First-principles data

Crystal, Space group, Case, expt., Theory, Remark, Result
monoclinic ZrSnSi₂O₈, P2/c, 2/2 SL, -, DD-RSH-CAM, -, median photon energy of the optical transitions 13.02 eV
Pt2Co3Cu3, R-3m, 2 + 2 superlattice, -, r2SCAN, doubtful: it includes the strain energy of another functional's geometry, E_form -0.1 eV atom⁻¹
tetragonal Ti₄NiPt, P4/mmm, 1/1 SL, -, LDA, -, density of states within about 0.4 eV of the Fermi energy 0.850 states/eV per atom
orthorhombic Ti₄MnCr, Cmme, 2/2 SL, -, r2SCAN, -, density 5.455 g cm⁻³; mean nearest-neighbour (NN) spacing 2.548 Å; unit cell dimension a 4.352 Å; cell length b 9.597 Å; unit-cell edge length c 8.699 Å; mean bond length at the Cr site for 8-fold coordination 2.668 Å
hexagonal MoAs₂, P6₃/mmc, -, MoAs2 (C2): volume 16.77 Å³/atom (diffraction), PBEsol, -, cell volume per atom 19 Å³ per atom
2H-WTe₂, -, -, "WTe2 (Pmn21): formation enthalpy -38 kJ/mol (single crystal, 298.15 K, fluorine combustion calorimetry)", RPA@r2SCAN, -, E_form -0.1 eV atom⁻¹
tetragonal ordered Sn₀.₅Ge₀.₅SiC, I4̄m2, 1/1 SL, -, LDA, doubtful: it includes the strain energy of another functional's geometry, E_form 0.4 eV atom⁻¹
monoclinic ordered Hf₀.₅Zr₀.₅S₀.₅Se₁.₅, Pm, -, -, rev-vdW-DF2, -, onset energy of strong light absorption (abs. coeff. 10/μm) 1.371 eV; reflectance at 589 nm 53.05 %; index of refraction at 589 nm 3.253; extinction coefficient at 589 nm 3.102; index of refraction at 193 nm 1.760; extinction coefficient at 193 nm 1.867
YCoFeSi2, I-4m2, -, -, LAK, -, density of states within about 0.4 eV of the Fermi energy 0.490 states/eV per atom
Cu3Ti, Pmmn, -, -, HISS, -, calculated E_gap 0.0 eV
triclinic ordered La₂Se₁.₅S₁.₅, P1̄, 2/2 SL, -, HSE06, -, calculated E_gap 1.4 eV
orthorhombic HfVNi₂Ge₂, Pmm2, 1/1 SL, -, PBEsol, -, magnetic moment 0.0 Bohr magnetons per atom
hexagonal CdTe, P6₃/mmc, -, CdTe (F-43m): volume 34.01 Å³/atom (diffraction), r2SCAN, -, cell volume per atom 28 Å³ per atom
tetragonal ordered Pd₂Ge₀.₅Si₀.₅, P4/mmm, -, -, mTASK, -, density of states within about 0.4 eV of the Fermi energy 0.354 states/eV per atom
CsAg2BrCl2, Cmcm, -, -, r2SCAN, -, cell volume per atom 32 Å³ per atom
tetragonal ordered MnAl₀.₅In₀.₂₅Ga₀.₂₅, P4/mmm, 2/2 SL, -, PBEsol, -, cell volume per atom 14 Å³ per atom
CoRu2Sb, P4/mmm, -, -, PBEsol, not the ground state, density 11.21 g cm⁻³; mean nearest-neighbour (NN) spacing 2.641 Å; unit cell dimension a 4.269 Å; unit-cell edge length c 3.111 Å; mean bond length at the Co site for 8-fold coordination 2.641 Å
hexagonal CsZnAs, P6₃/mmc, -, -, PBEsol, -, electron effective mass 0.05 m_0
tetragonal Mg₄Ru₂CuAg, P4/mmm, 2/2 SL, -, HSE12s, -, cell volume per atom 15 Å³ per atom
monoclinic InBi, P2₁/m, 4/4 SL, -, PBEsol, -, density 9.339 g cm⁻³; mean nearest-neighbour (NN) spacing 3.080 Å; unit cell dimension a 4.578 Å; cell length b 5.219 Å; unit-cell edge length c 9.640 Å; lattice angle β of the conventional cell 90.70 °
hexagonal ordered AlSb₀.₅As₀.₅, P6̄m2, 3/3 SL, -, HSE06, -, density of states within about 0.4 eV of the Fermi energy 0.261 states/eV per atom
orthorhombic ordered Ba₀.₅Ca₀.₅Mg₂Sb₂, Cmme, 2/2 SL, -, PBEsol, -, onset energy of strong light absorption (abs. coeff. 10/μm) 1.399 eV; reflectance at 589 nm 48.45 %; index of refraction at 589 nm 4.591; extinction coefficient at 589 nm 2.089; index of refraction at 193 nm 0.600; extinction coefficient at 193 nm 2.036
tetragonal Ta₄FeP, P4/mcc, -, -, LDA, doubtful: it includes the strain energy of another functional's geometry, E_form -0.5 eV atom⁻¹
orthorhombic TaCoMo, Imma, 1/1 SL, -, r2SCAN, -, cell volume per atom 15 Å³ per atom